According to DFT (PBE), rhombohedral Pb₂SeTe (R3̄m) has an average volume per atom of 33 A^3/atom.

At the PET-OMat-S (machine-learned potential) level, BiO2 (P42/mnm) shows an average volume per atom of 16 A^3/atom. In experiments on BiO2 (P21/m), the volume is 23.80 Å³/atom (298 K, diffraction).

According to PET-OMAD-S (machine-learned potential), tetragonal Sc₃Si₆N₁₁ (P4bm) has an average volume per atom of 11 A^3/atom.

At the PET-OMat-S (machine-learned potential) level, orthorhombic GeSb₂S₂Te₂ (Imm2) shows an average volume per atom of 29 A^3/atom.

According to DFT (PBE), Ge2InNbO6 (Amm2) has an average volume per atom of 15 A^3/atom.

According to DFT (r2SCAN), orthorhombic Ti₂AlLiO₆ (Pmm2) has an average volume per atom of 13 A^3/atom.

According to PET-OMAD-S (machine-learned potential), tetragonal NbVCN (P4/mmm) ((001) biaxial strain, ε = +2.4%) has an average volume per atom of 10 A^3/atom.

At the DFT (PBE) level, orthorhombic Al₂CuAg₂ (Immm) ((001) biaxial strain, ε = +1%) shows an average volume per atom of 16 A^3/atom.

At the MACE-MPA-0 (machine-learned potential) level, AgCuSn2 (P3m1) shows an average volume per atom of 22 A^3/atom.

At the GFN1-xTB (tight binding) level, trigonal InGa₂N₃ (P3̄m1) (uniaxial [112̄0] strain of -2%) shows an average volume per atom of 12 A^3/atom.

According to WC, simple cubic elemental bismuth has an average volume per atom of 34 A^3/atom. Experiment gives Bi (R-3m) a volume of 35.38 Å³/atom (diffraction).

According to PET-MAD-S 1.6 (machine-learned potential), orthorhombic Ti₃HfSi₄ (Pmmm) has an average volume per atom of 15 A^3/atom.

At the SCAN level, orthorhombic HgGeSe₂ (Pmn2₁) ((001) biaxial strain, ε = +1.2%) (remark: doubtful: it relaxed to a cell whose proportions differ from the given one's by over 8%) shows an average volume per atom of 26 A^3/atom.

At the rev-vdW-DF2 level, hexagonal BP (boron monophosphide) (P6₃/mmc) shows an average volume per atom of 16 A^3/atom. Measurements on BP (F-43m) find a volume of 11.68 Å³/atom (diffraction).

According to CHGNet 0.3.0 (machine-learned potential), Sr2CdAlBi4 (I-4m2) (-4.5% biaxial strain in the (001) plane) (remark: doubtful: it relaxed to a cell whose proportions differ from the given one's by over 8%) has an average volume per atom of 31 A^3/atom.

According to MACE-MPA-0 (machine-learned potential), orthorhombic AlAg (Pmmn) has an average volume per atom of 17 A^3/atom. In the lab, AlAg (R-3m) shows a volume of 17.18 Å³/atom (diffraction).